Computed values

Measurements on unstrained SrNbNO2 (alloy, I4/mcm) find a band gap of 1.9 eV (optical absorption edge). According to r2SCAN+D3(BJ)-ATM, SrNbNO2 (P4mm) (+4.5% shear strain between [100] and [001]) has a calculated lowest direct bandgap of 2.129 eV.
At the DFT-LDA level, GeSi2 (P3m1, trigonal) shows a calculated lowest direct bandgap of 0.812 eV.
According to optB88-vdW, MgCd2Zn4O7 (Cm, monoclinic) has a calculated lowest direct bandgap of 0.960 eV.
Measurements on unstrained MgTe (β, wurtzite, P63mc) find a band gap of 3.49 eV (direct). According to HSE12s, wurtzite magnesium telluride (P63mc, hexagonal) (biaxial ε∥ = -0.75%, (0001) plane) has a calculated lowest direct bandgap of 3.358 eV, an E(ε) − E(0) of 0.812 meV per atom and a mean biaxial stress (tension positive) of -0.518 GPa.
At the r2SCAN meta-GGA level, Ag2HgBr2I2 (P1, triclinic) shows a calculated lowest direct bandgap of 1.579 eV.
According to HSE06 hybrid DFT, MgCN2 (R-3m) (+0.75% shear strain between [11-20] and [1-100]) has a calculated lowest direct bandgap of 5.862 eV, an E(ε) − E(0) of 0.101 meV per atom and a shearing stress of 0.395 GPa.
According to M05-2X, 1T-platinum(IV) sulfide (P-3m1, trigonal) ([1-100], [0001] shear strain component = +1.12%) has a calculated lowest direct bandgap of 3.773 eV.
At the B3PW91 level, ordered AlP0.75Sb0.25 (Amm2, orthorhombic) ([100] axis strained uniaxially by -3.6%) shows a calculated lowest direct bandgap of 1.194 eV.
At the DFT-LDA level, Mg3BN3 (P4/mmm) (-2% biaxial strain in the (001) plane) shows a calculated lowest direct bandgap of 0.576 eV.
According to DFT-LDA, BaCa3S4 (Cmmm) has a calculated lowest direct bandgap of 2.041 eV.
According to HSEsol, B2NP (P3m1, trigonal) (biaxial ε∥ = +2%, (10-10) plane) has a calculated lowest direct bandgap of 1.519 eV, an E(ε) − E(0) of 12.99 meV per atom and a mean biaxial stress (tension positive) of 11.87 GPa.
As measured, unstrained HfSe2 (1T, P-3m1) has a smallest direct gap of 2.02 eV (reflectivity). At the TPSSh level, 1T-hafnium(IV) selenide (+1% uniaxial deformation along [0001], cell otherwise fixed) shows a calculated lowest direct bandgap of 2.077 eV.
At the HSE06 hybrid DFT level, Rb2TiCl2Br4 (C2/m, monoclinic) shows a calculated lowest direct bandgap of 2.806 eV.
According to DD-r2SCANH, ordered Ga0.5Al0.5BN2 (Amm2, orthorhombic) has a calculated lowest direct bandgap of 5.148 eV.
When unstrained MgSe (zincblende, F-43m) is measured, the band gap is 4.0 eV. At the HSE12 level, NiAs-type magnesium selenide (P63/mmc, hexagonal) (+3% biaxial strain parallel to (0001), zero out-of-plane strain) shows a calculated lowest direct bandgap of 3.163 eV.
According to HISS+SOC, CdHg2Zn2S5 (R3m) has a calculated lowest direct bandgap of 1.941 eV and a directionally averaged hole effective mass (harmonic mean) of 0.373 mₑ.
At the HSE06 hybrid DFT level, BaPbS2 (Pm) (on the lattice of BaSnS2) shows a calculated lowest direct bandgap of 1.947 eV.
At the DFT (PBEsol) level, In2Ga4AlP7 (Imm2, orthorhombic) ([100] axis strained uniaxially by -1%) shows a calculated lowest direct bandgap of 1.280 eV.
At the HSE06 hybrid DFT level, Pb2Ag2SeTeF2 (P4mm, tetragonal) shows a calculated lowest direct bandgap of 2.062 eV.
According to DFT-LDA, Sc2YAl2N5 (R3m) (+3% biaxial strain in the (0001) plane, other dimensions held) (remark: doubtful: the gap is so narrow that the bands may be crossed or inverted) has a calculated lowest direct bandgap of 1.192 eV.
At the WC level, ordered RbLiSe0.5Te0.5 (P4mm, tetragonal) shows a calculated lowest direct bandgap of 2.182 eV.
As measured, unstrained CdS (P63mc) has a band gap of 2.4 eV (295 K). According to sX-LDA, rock-salt CdS (Fm-3m) (+1% uniaxial strain along [110], other dimensions held) has a calculated lowest direct bandgap of 2.114 eV.
When InP0.4As0.6 (alloy, F-43m) is measured, the band gap is 0.79 eV (film, 77 K, photoluminescence). At the PBE0 level, ordered InP0.4As0.6 (I-4m2, tetragonal) shows a calculated lowest direct bandgap of 1.284 eV.
At the HSE06 hybrid DFT level, Be2PN3 (Cmc21, orthorhombic) (at a pressure of 5 GPa) shows a calculated lowest direct bandgap of 6.459 eV.